First-principles data

AsCrSe4Zr2 (C2/m, No. 12)
functional: r²SCAN+rVV10
remark: the magnetic order is undecided
maximum on-site magnetic moment: 3.37 μ_B
magnetisation μ_0M: 0.00 T
magnitude of the spin polarisation of the Fermi-level density of states: 0.00 %
energy by which FM order is favored over the best competing order: -1.1 meV per magnetic atom

Mo8O21 (C2, No. 5)
functional: HSE06 hybrid DFT
maximum on-site magnetic moment: 0.43 μ_B
magnetisation μ_0M: 0.00 T

FeGaO3 (Cm, No. 8)
functional: r²SCAN+U
maximum on-site magnetic moment: 3.97 μ_B
magnetisation μ_0M: 0.00 T
energy by which FM order is favored over the best competing order: -151.7 meV per magnetic atom
experiment: FeGaO3 (Pna21): ordered moment = 4.5 μB (for Fe, Fe2 site); FeGaO3 (orthorhombic Pc2_1n, Pna21): saturation moment per atom = 0.09 μB (ceramic, 5 K, vibrating sample magnetometry)

Co2ZrSe3 (P21/m)
functional: r²SCAN+rVV10
maximum on-site magnetic moment: 1.97 μ_B
magnetisation μ_0M: 0.00 T
magnitude of the spin polarisation of the Fermi-level density of states: 0.00 %
energy by which FM order is favored over the best competing order: -55 meV per magnetic atom